DFT results

1. Mn4Si7 [P-4c2, #116], +0.8% [001] uniaxial strain: AM05 (remark: doubtful) electron band mass 4.98 m0
2. Sn2SeTe [Cm], +0.5% uniaxial strain along [100]: rev-vdW-DF2 (remark: doubtful: the gap is so narrow that the bands may be inverted) electron band mass 0.18 m0
3. PdCa4S6 [R-3c, #167]: LDA electron band mass 0.33 m0
4. Ga2Sc3N5 [C2/m], +1% biaxial strain in the (010) plane: r²SCAN electron band mass 0.49 m0
5. C3Br6 [P-1, #2]: SOGGA electron band mass 1.64 m0
6. Hg7CdS6Se2 [P3m1, #156]: AK13 electron band mass 0.07 m0
7. Hg3SnS4 [P-43m, #215], biaxial ε∥ = +2%, (001) plane: v2-sregTM electron band mass 0.30 m0
8. Cd4PbSe5 [Imm2, #44], -4.5% [001] uniaxial strain: mBJ electron band mass 0.52 m0
9. zinc blende beryllium telluride, biaxial ε∥ = +0.8%, (111) plane: LDA electron band mass 0.35 m0
10. GaBiO2S [P4mm, #99]: LDA electron band mass 0.28 m0
11. ordered Sn0.125Ge0.125Si0.75 [I-4, #82], biaxial ε∥ = -1.2%, (100) plane: r²SCAN electron band mass 0.27 m0
12. Ti2Al2O7 [C2/c, #15], +1.5% [001] uniaxial strain: GGA-PBEsol electron band mass 2.49 m0
13. SiO2 [P21]: HSE electron band mass 0.55 m0; vs measured: SiO2 (amorphous): electron mass 0.5 m_e (film, tunnelling effective mass, thermally grown thin oxide, Fowler-Nordheim tunnelling)
14. selenium trioxide (SeO3) [P-421c, #114], under 2 GPa pressure: r²SCAN+D3(BJ) electron band mass 0.59 m0
15. Mg2AgAlTe4 [I-42m]: vdW-DF-cx electron band mass 0.15 m0
16. cubic SrTiO3 [Pm-3m], +3% shear strain between [001] and [110]: GGA-PBEsol electron band mass 0.54 m0; vs measured: SrTiO3 (Pm-3m): electron mass 1.8 mₑ (roughly, a density-of-states mass, at light doping, below 9 K, from the electronic specific heat, on Nb-doped single crystals)